According to r2SCAN+D3(BJ), C18H12CuS12 [P-1] (under biaxial strain of +0.75% in the (010) plane) has a volume per atom of 12.6 Å^3/atom. When unstrained C18H12CuS12 (P-1) is measured, the volume is 12.90 Å³/atom (293 K, diffraction). At the r2SCAN+rVV10 level, In3AuSr4 [Pmm2] shows a volume per atom of 33.4 Å^3/atom. At the PET-OMat-S (machine-learned potential) level, Au3Ni4Cr [I4/mmm] shows a volume per atom of 13.6 Å^3/atom. According to PET-OMat-S+D3(BJ) (machine-learned potential), CH3GeNO [Pnma] (under 6 GPa pressure) has a volume per atom of 9.7 Å^3/atom. At the MS-PBEl level, AmCl3 [P63/m] shows a volume per atom of 25.9 Å^3/atom. In the lab, AmCl3 (P63/m) shows a volume of 24.86 Å³/atom (diffraction). According to rev-vdW-DF2, GeBiTe3 [R-3] has a volume per atom of 33.6 Å^3/atom. According to DFT-PBEsol, Ga2Co3Ni3 [Pmmm] (under biaxial strain of +3.6% in the (001) plane) has a volume per atom of 11.3 Å^3/atom. According to DFT-r2SCAN, YSeH [P-6m2] has a volume per atom of 16.7 Å^3/atom. At the MACE-MPA-0 (machine-learned potential) level, Cu3FeS4 [I-42m] shows a volume per atom of 17.9 Å^3/atom. According to rigid-ion Morse (force field), calcium ferrite-type CaAl2O4 [Pnma] (at 4 GPa) has a volume per atom of 9.2 Å^3/atom. Measurements on CaAl2O4 (P21/c) at ambient pressure find a volume of 12.73 Å³/atom (diffraction). At the MS-B86bl level, CuYO3 [R-3c] shows a volume per atom of 10.9 Å^3/atom. According to optB88-vdW, LaTlSe2 [R-3m] has a volume per atom of 32.7 Å^3/atom. According to r2SCAN+D3(BJ), 1T-HfSe2 has a volume per atom of 25.1 Å^3/atom. According to DFT-PBEsol, α-Ta2C (under biaxial strain of -3% in the (10-10) plane) has a volume per atom of 13.1 Å^3/atom. When unstrained Ta2C (P-3m1) is measured, the volume is 13.77 Å³/atom (293 K, diffraction). At the DFT-PBEsol level, ZrGeO4 [I-4m2] shows a volume per atom of 12.4 Å^3/atom. Experiment gives ZrGeO4 (I41/a) a volume of 10.41 Å³/atom (diffraction). According to DFT-r2SCAN, HgSn2C3N6 [C2/m] has a volume per atom of 17.1 Å^3/atom. At the AM05 level, Nb6GaPt [Pm-3] shows a volume per atom of 17.0 Å^3/atom. According to DFT-PBEsol, K2TeCl4I2 [I4/mmm] has a volume per atom of 33.2 Å^3/atom. At the DFT-PBEsol level, CrCoY2O6 [R-3] shows a volume per atom of 10.3 Å^3/atom. According to DFT-PBEsol, Ni7Ta [C2/m] has a volume per atom of 11.1 Å^3/atom. According to DFT-r2SCAN, PbHgBeSe4 [Aem2] has a volume per atom of 27.3 Å^3/atom. At the DFT-r2SCAN level, Sn2Cu2Y [P4/nmm] shows a volume per atom of 20.2 Å^3/atom. At the r2SCAN+D3(BJ) level, C12H14N2O2S4 [P21/c] shows a volume per atom of 10.8 Å^3/atom. Experimentally, it has a volume of 11.36 Å³/atom (296 K, diffraction). At the DFT (LDA) level, gray As [R-3m] (under biaxial strain of -1.2% in the (0001) plane) shows a volume per atom of 20.2 Å^3/atom. Measurements on unstrained As (R-3m) find a volume of 21.53 Å³/atom (diffraction). According to DFT-PBEsol, Rb2Ag2HfTe4 [C2/m] has a volume per atom of 30.5 Å^3/atom. At the r2SCAN-L level, AgZrNO [P4/mmm] (at 5 GPa) shows a volume per atom of 12.1 Å^3/atom. At the vdW-DF-C09 level, WZr4C4 [I4/m] shows a volume per atom of 13.4 Å^3/atom. At the DFT-r2SCAN level, InNi2Cu2Sc [P-4m2] shows a volume per atom of 13.9 Å^3/atom. At the DFT-r2SCAN level, Fe4Hf5Ge [P4/mmm] (remark: doubtful: the cells may be in different spin or electronic states, so their differences needn't come from the stated change) shows a volume per atom of 16.0 Å^3/atom. According to HSE06+D3, C6H8B2O4 [P-1] (under biaxial strain of -1.2% in the (010) plane) has a volume per atom of 8.9 Å^3/atom. In experiments on unstrained C6H8B2O4 (P-1), the volume is 9.30 Å³/atom (293 K, diffraction). At the DFT-r2SCAN level, Cd6S2SeTe3 [P3m1] shows a volume per atom of 30.7 Å^3/atom. At the DFT-PBEsol level, TlBa2PCl2 [P-6m2] (under biaxial strain of +3% in the (0001) plane) shows a volume per atom of 34.6 Å^3/atom.